DFT results

Task: estimate the PBEsol+DMFT result for a sheet of Sr2FeO3Br (P4/nmm) (1 layer).
Answer: highest long-lived on-site d-electron moment in the paramagnetic (PM) phase 4.652 μ_B and largest instantaneous d-electron local moment 4.684 μ_B

Q: What does hybrid DFT (HSE06) give for the (11-20) surface of KNaHg2Br6 (R-3) (10.7 Å film)?
A: The CBM depth below vacuum is 3.8 eV.

Q: What does DFT (r2SCAN) give for TiHf<sub>2</sub>Se<sub>2</sub>Te<sub>4</sub> (C2/m)?
A: The near-Fermi-level density of states (DOS, window half-width ≈ 0.2 eV) is 0.217 states/eV per atom.

Q: What does LAK give for a nanosheet of Te<sub>2</sub>As<sub>2</sub>Se (R-3m) (2L)?
A: The calculated min. direct gap is 0.858 eV.

Q: What does PET-OMAD-S (machine-learned potential) give for Hf5ZrZn2P2 (Cm)?
A: The compression modulus is 119 GPa.

Task: estimate the DFT (PBEsol) result for a (110)-oriented BiGaPt<sub>2</sub>Zr<sub>2</sub> surface (I-42d) (4.5 Å thick layer).
Answer: surface formation energy 1.6 J/m^2

Task: estimate the hybrid DFT (HSE06) result for Tl substituting for In in ScInF4 (C2/c) (1 in 6).
Answer: calculated largest energy gap near the Fermi level 3.900 eV and calculated energy gap between occupied and unoccupied states 3.900 eV

Q: What does DFT (LDA) give for a (001) slab of ZrCr<sub>2</sub>S<sub>4</sub> (thickness ≈ 11 Å, indices referred to the ordered cell, Te substituted for the outermost S)?
A: The near-Fermi-level density of states (DOS, window half-width ≈ 0.2 eV) is 0.624 states/eV per atom, the degree of spin polarisation around E<sub>F</sub> is 6.59 % and the maximum local spin moment is 1.548 μ_B.

Q: What does MACE-MPA-0 (machine-learned potential) give for CuCo<sub>2</sub>Sc<sub>4</sub> (R-3m)?
A: The V/N is 18 Å^3/atom.

Task: estimate the HLE16 result for a neutral O vacancy (site 3 of 4) in MgZn2O3 (P-3m1) (48-atom cell).
Answer: calculated largest energy gap near the Fermi level 1.332 eV and calculated energy gap between occupied and unoccupied states 1.332 eV
Measurements on MgZn2O3 (alloy, P63mc) find a band gap of 3.99 eV (film, optical transmission).

Task: estimate the MACE-MPA-0 (machine-learned potential) result for a neutral Ta antisite on the Ti site in Mo<sub>2</sub>TaTi<sub>2</sub> (R-3m) (35-atom host supercell, chemical potentials taken from the elemental phases).
Answer: defect formation energy 0.0 eV

Task: estimate the DFT (r2SCAN) result for a neutral As antisite on the Rh site (12-fold site) in Rh<sub>6</sub>SrSiAs<sub>3</sub> (P-6m2) (calculated in a cell of 33 atoms).
Answer: near-Fermi-level density of states (DOS, window half-width ≈ 0.4 eV) 0.440 states/eV per atom

Q: What does hybrid DFT (HSE06) give for Ga-site In (site 1 of 4) in Al<sub>4</sub>Ga<sub>4</sub>NP<sub>7</sub> (P1) (site fraction 1/8)?
A: The calculated largest energy gap near the Fermi level is 0.930 eV and the calculated energy gap between occupied and unoccupied states is 0.930 eV.

Q: What does PBEsol+DMFT give for the neutral O vacancy (site 1 of 3) in MnBaAs<sub>2</sub>O<sub>8</sub> (C2/m) (calculated in a cell of 36 atoms) (remark: not the ground state)?
A: The highest long-lived on-site d-electron moment in the paramagnetic (PM) phase is 3.620 μ_B and the largest instantaneous d-electron local moment is 3.753 μ_B.

Task: estimate the DFT (r2SCAN) result for Co<sub>3</sub>Ru<sub>7</sub> (P-6m2).
Answer: near-Fermi-level density of states (DOS, window half-width ≈ 0.4 eV) 0.918 states/eV per atom, degree of spin polarisation around E<sub>F</sub> -11.63 % and maximum local spin moment 1.771 μ_B

Task: estimate the DFT (r2SCAN) result for SnTaSe<sub>2</sub> (P6<sub>3</sub>/mmc) (remark: doubtful).
Answer: near-Fermi-level density of states (DOS, window half-width ≈ 0.4 eV) 0.385 states/eV per atom

Task: estimate the r2SCAN+SOC result for a (110)-oriented La<sub>2</sub>O surface (P4/mmm) (7.7 Å thick layer) (remark: doubtful).
Answer: near-Fermi-level density of states (DOS, window half-width ≈ 0.2 eV) 0.828 states/eV per atom

Q: What does DFT (r2SCAN) give for a neutral Mo antisite on the Ir site (site 2 of 3) in Ir<sub>5</sub>CrMo<sub>2</sub> (Amm2) (32-atom host supercell, chemical potentials taken from the elemental phases)?
A: The defect formation energy is 0.8 eV.

Task: estimate the DFT (r2SCAN) result for a neutral Ru antisite on the Al site (8-fold site) in Al<sub>3</sub>CoRu<sub>2</sub> (P4/nmm) (calculated in a cell of 24 atoms).
Answer: near-Fermi-level density of states (DOS, window half-width ≈ 0.4 eV) 0.494 states/eV per atom, degree of spin polarisation around E<sub>F</sub> 1.11 % and maximum local spin moment 1.328 μ_B

Q: What does r2SCAN+SOC give for Ti<sub>2</sub>ZrC<sub>3</sub> (I4/mmm) (remark: doubtful: it includes the strain energy of another functional's geometry)?
A: The E<sub>form</sub> is -1.0 eV atom⁻¹.

Task: estimate the DFT (r2SCAN) result for In<sub>2</sub>RbCsO<sub>2</sub> (Cm).
Answer: m<sub>e</sub>* 0.46 m₀

Task: estimate the DFT (r2SCAN) result for a (100)-oriented RhCaGeSi<sub>2</sub> surface (I4mm) (6.2 Å thick layer) (remark: doubtful).
Answer: near-Fermi-level density of states (DOS, window half-width ≈ 0.2 eV) 0.401 states/eV per atom

Q: What does DFT (PBEsol) give for the neutral O vacancy (site 4 of 4) in CuLa<sub>3</sub>O<sub>6</sub> (Cmc2<sub>1</sub>) (40-atom host supercell, chemical potentials taken from the elemental phases)?
A: The defect formation energy is 1.8 eV.

Q: What does AM05 give for a (110) slab of ZnCdS<sub>2</sub> (t<sub>film</sub> ≈ 10 Å, surface ∥ parent {21-30}_hex)?
A: The calculated bandgap is 1.8 eV.